Calculated properties

We ran rVV10 on C8H2Cl4O4 (space group C2/m) and found that its density is 2.002 g/cm³, its mean distance to the nearest neighbour is 1.352 Å, its lattice constant a is 8.203 Å, its lattice constant b is 11.22 Å, its lattice constant c is 5.489 Å and its β of the conventional cell is 94.07 °.

We ran EAM (force field) on D03 Cu3Al (+0.75% equibiaxial strain in (110)) and found that its energy relative to the unstrained cell is 1.303 meV/atom and its mean in-plane stress, positive in tension is 2.337 GPa.

When MnCoGe (space group P63/mmc) (-2.25% strain along the [11-20] axis, no transverse cell relaxation) is calculated with SOGGA, the calculated band gap is 0.00 eV.

We ran GGA-PBEsol on HfPd4Sn3 (space group R-3m) (remark: without LO-TO splitting) and found that its top optical phonon is 172 cm⁻¹.

We ran rev-vdW-DF2 on W2Mo2SeTe7 (space group Cm) (-1% biaxial strain in the (100) plane) and found that its energy relative to the unstrained cell is 2.590 meV/atom and its mean in-plane stress, positive in tension is -1.637 GPa.

We ran HSE on MnNi7 (space group Fm-3m) (at 4 GPa) and found that its volume is 11.1 Å³ per atom.

We ran r²SCAN on CoPd (space group R-3m) (at a pressure of 9 GPa) and found that its net moment is 1.12 μB per atom. In the lab, CoPd (alloy, Fm-3m) at ambient pressure shows a saturation moment per atom of 1.165 μB (magnetic induction).

We ran GGA-PBEsol on Sc6FeSe2 (space group P-62m) and found that its calculated band gap is 0.00 eV.

We ran HSE on NiWO4 (space group P2/c) (spins parallel) and found that its net moment is 0.33 μB per atom.

We ran PET-OMat-S (machine-learned potential) on WTa (space group Cmm2) and found that its volume is 17.1 Å³ per atom.

We ran r²SCAN on gamma-TiAl and found that its energy of formation is -0.45 eV per atom. Experiment gives it a formation enthalpy of -72.7 kJ/mol, or -0.377 eV per atom.

When Hf2WV2Se10 (space group P-3m1) is calculated with rVV10, the density is 6.887 g/cm³, the mean distance to the nearest neighbour is 2.617 Å, the lattice constant a is 3.609 Å, the lattice constant c is 30.62 Å and the mean distance from the W site to its 6 nearest neighbours is 2.620 Å.

We ran PET-MAD-S 1.6 (machine-learned potential) on YSc4GaN6 (space group P2/m) and found that its volume is 11.6 Å³ per atom.

We ran MACE-MPA-0 (machine-learned potential) on RuNi2Cu3 (space group Pm) (+2% equibiaxial strain in (010)) and found that its energy relative to the unstrained cell is 9.179 meV/atom and its mean in-plane stress, positive in tension is 5.987 GPa.

We ran GGA-PBEsol on FePd8Cu2 (space group C2/m) (-2% biaxial strain in the (001) plane) and found that its longest distance from Fe to its first shell of neighbours is 2.743 Å and its strain normal to the (001) plane is 2.204 %.

When C3FN (space group P21/m) (at a pressure of 3 GPa) is calculated with HSE06+BSE, the binding energy of the lowest direct exciton is 3.166 eV and the energy of the lowest bright exciton is 4.532 eV.